Calculated properties

We ran OFR2 on ordered Ba0.5Sr0.5As (P-6m2, No. 187) and found that its theoretical bandgap energy is 0.2 eV.

We ran SevenNet-l3i5 (machine-learned potential) on NbMo2SiC4 (P3m1, No. 156) (remark: doubtful: it relaxed to a cell whose proportions differ from the given one's by over 8%) and found that its E_form is 0.2 eV atom⁻¹.

We ran LDA (VWN) on VPtS3Se (P3m1, No. 156) and found that its magnetic moment per atom is 0.2 μ_B/atom.

We ran PET-OMat-S (machine-learned potential) on ordered In0.6Al0.4N (I-4m2, No. 119) and found that its cell volume per atom is 14 Å³ per atom.

When Ti4O (Pm-3m, No. 221) is calculated with DFT-r2SCAN, the cell volume per atom is 14 Å³ per atom.

We ran DFT-PBEsol on SrAlF6 (Fm-3m, No. 225) (ε_biax = +1.2% in the (001) plane) and found that its average DOS within approximately ±0.2 eV of the Fermi level is 1.667 states/eV per atom, its strain energy per atom is 2.196 meV atom⁻¹ and its average in-plane normal stress (+ tensile, − compressive) is 1.456 GPa.

When Ti3N4 (R-3m, No. 166) is calculated with BEEF-vdW, the bulk modulus K is 207 GPa. In experiments on Ti3N4 (I-43d), the bulk modulus is 290 GPa (X-ray P-V equation of state in a diamond anvil cell).

When ordered TaGe0.25Si1.75 (Pmm2, No. 25) (at the lattice parameters of W4GeSi7) is calculated with DFT-HSE06, the average DOS within approximately ±0.4 eV of the Fermi level is 0.218 states/eV per atom.